DFT results

Calculations on shandite Rh3Sn2S2 in R-3m with GGA-PBEsol yield a cell volume per atom of 17.3 Å³/atom.
Calculations on zinc-blende InP (+1.5% isotropic strain within the (001) plane) with RPBE yield a cell volume per atom of 27.5 Å³/atom. As measured, unstrained InP (F-43m) has a volume of 25.03 Å³/atom (diffraction).
With r²SCAN, we obtain for alpha-Ti (-1.2% isotropic strain within the (0001) plane) a cell volume per atom of 17.1 Å³/atom. In experiments on unstrained Ti (P63/mmc), the volume is 17.64 Å³/atom (diffraction).
With r²SCAN+rVV10, we obtain for InSc₂N₃ in I4/mmm, No. 139 a cell volume per atom of 11.8 Å³/atom.
With MS2, we obtain for half-Heusler MgLiAs (at a pressure of 10 GPa) a cell volume per atom of 16.8 Å³/atom.
With CHGNet 0.3.0 (machine-learned potential), we obtain for alpha-Zr in P63/mmc (+1% biaxial strain in the (0001) plane) a cell volume per atom of 23.6 Å³/atom. In the lab, unstrained Zr (P63/mmc) shows a volume of 23.28 Å³/atom (diffraction).
With r²SCAN, we obtain for D022 Al₃Nb a cell volume per atom of 15.8 Å³/atom.
Calculations on Mo₃Ta₂ in R3̄m, No. 166 with EAM (force field) yield a cell volume per atom of 16.5 Å³/atom.
Calculations on ScCuS2 in P3m1 with r²SCAN yield a cell volume per atom of 18.2 Å³/atom. In the lab, it shows a volume of 18.40 Å³/atom (diffraction).
Calculations on hcp Y (at a pressure of 4.5 GPa) with MEAM (force field) yield a cell volume per atom of 30.5 Å³/atom. Experiment gives Y (P63/mmc) at ambient pressure a volume of 33.18 Å³/atom (diffraction).
With WC, we obtain for Ti₄CN₃ in P4/mmm, No. 123 a cell volume per atom of 9.5 Å³/atom.
Calculations on fluorite-type NiSi₂ (at a pressure of 2 GPa) with GGA-PBE yield a cell volume per atom of 13.3 Å³/atom. Experiment gives NiSi2 (Fm-3m) at ambient pressure a volume of 13.17 Å³/atom (diffraction).
With GGA-PBEsol, we obtain for TiSi₂C₃ in P3m1, No. 156 (-1.5% isotropic strain within the (0001) plane) a cell volume per atom of 11.0 Å³/atom.
With GGA-PBE, we obtain for PtS in P4₂/mmc, No. 131 a cell volume per atom of 19.0 Å³/atom. In experiments on it, the volume is 18.36 Å³/atom (diffraction).
With GGA-PBE, we obtain for bcc Nb a cell volume per atom of 18.1 Å³/atom. In experiments on it, the volume is 18.56 Å³/atom (diffraction).
With PET-OMAD-S (machine-learned potential), we obtain for Mo in Im3̄m, No. 229 a cell volume per atom of 15.3 Å³/atom. When it is measured, the volume is 15.59 Å³/atom (diffraction).